GaIn₃Se₄ (space group P3m1), +0.5% biaxial strain in the (11-20) plane | PBE+D3(BJ) | atomic volume: 28.4 Å³/atom
Mn3FeP4 (space group Pm), +1.5% biaxial strain in the (010) plane | PBE | atomic volume: 11.9 Å³/atom
CaSi (space group Fm3̄m) | MACE-MPA-0 (machine-learned potential) | atomic volume: 28.5 Å³/atom [experiment: CaSi (Cmcm): volume = 24.22 Å³/atom (diffraction)]
ZnHgMg₂O₄ (space group P4/mmm), +1.5% biaxial strain in the (100) plane | MACE-MPA-0 (machine-learned potential) | atomic volume: 11.7 Å³/atom
CdMg₃F₈ (space group Pm3̄m) | PET-MAD-S 1.6 (machine-learned potential) | atomic volume: 10.7 Å³/atom
InS (space group R3m) | PBE+D3(BJ) | atomic volume: 26.2 Å³/atom [experiment: InS (Pnnm): volume = 23.29 Å³/atom (diffraction)]
TaRuAlCo (space group Pmmm) | PBEsol | atomic volume: 13.6 Å³/atom
Ga₂La (space group P6/mmm) | revPBE+D3(BJ) | atomic volume: 23.1 Å³/atom [experiment: volume = 23.72 Å³/atom (293 K, diffraction)]
Ga₂Y (space group P6/mmm) | LDA | atomic volume: 19.7 Å³/atom [experiment: volume = 21.05 Å³/atom (diffraction)]
Zn₃Ta (space group Pm3̄m) | PBEsol | atomic volume: 14.5 Å³/atom
rock-salt GeTe | revPBE | atomic volume: 27.8 Å³/atom [experiment: volume = 26.81 Å³/atom (diffraction)]
Sn₂CuLi (space group P3̄m1) | PBEsol | atomic volume: 20.9 Å³/atom
rock-salt ZrB (space group Fm-3m) | LDA | atomic volume: 14.1 Å³/atom
V₂Zr₃CN₄ (space group R3̄m) | LDA | atomic volume: 10.4 Å³/atom
Ta₂Si (space group Fm3̄m) | PBE | atomic volume: 18.4 Å³/atom
Hf6ReGa2 (space group P-62m) | PET-OMat-S (machine-learned potential) | atomic volume: 20.1 Å³/atom